{"formula": "cubic Ag2 Hf1 In1", "sg": "Fm3̄m, cubic", "case": "lattice fixed to that of HfCu₂In", "xc": "LDA", "electronic DOS in a window of about ±0.2 eV centered on the Fermi energy [states/eV per atom]": 0.290, "mean magnitude of the group velocity on the Fermi surface [10⁵ m/s]": 7.874}
{"formula": "tetragonal Al2 In1 N4 Sc1", "sg": "P4mm, tetragonal", "xc": "r2SCAN", "mean atomic volume [Å³/atom]": 10.4}
{"formula": "epsilon-titanium dihydride", "case": "9 GPa", "xc": "PET-OMAD-S (machine-learned potential)", "mean atomic volume [Å³/atom]": 6.6, "lab value": "TiH2 (I4/mmm) at ambient pressure: volume = 7.25 Å³/atom (diffraction)"}
{"formula": "cubic Ag1 P1 Zn1", "sg": "F4̄3m, cubic", "xc": "PBEsol", "electronic DOS in a window of about ±0.2 eV centered on the Fermi energy [states/eV per atom]": 0.086, "second-order elastic constant C11 [GPa]": 117.0, "second-order elastic constant C12 [GPa]": 79.96, "second-order elastic constant C44 [GPa]": -9.97}
{"formula": "tetragonal Ag2 Cu1 Sn1", "sg": "I4̄m2, tetragonal", "xc": "PET-MAD-S 1.6 (machine-learned potential)", "remark": "doubtful: it relaxed to a cell whose proportions differ from the given one's by over 8%", "G_VRH [GPa]": 15.53, "Young's modulus E in the Hill approximation [GPa]": 44.10, "second-order elastic constant C11 [GPa]": 122.6, "second-order elastic constant C12 [GPa]": 61.65, "second-order elastic constant C13 [GPa]": 89.92, "second-order elastic constant C33 [GPa]": 99.71}
{"formula": "cubic Cu2 Ga1 Ta1", "sg": "Fm3̄m, cubic", "xc": "LDA", "remark": "doubtful", "electronic DOS in a window of about ±0.2 eV centered on the Fermi energy [states/eV per atom]": 0.493}
{"formula": "rhombohedral germanium monotelluride", "xc": "LDA", "lowest q = 0 optical phonon frequency ν_opt (minus sign if imaginary) [cm^-1]": 73.72}
{"formula": "WTaAl2", "sg": "P4/mmm", "case": "on the lattice of TiTaAl2", "xc": "r2SCAN", "remark": "without LO-TO splitting", "highest phonon wavenumber at q = 0 (without LO–TO splitting) [cm^-1]": 325}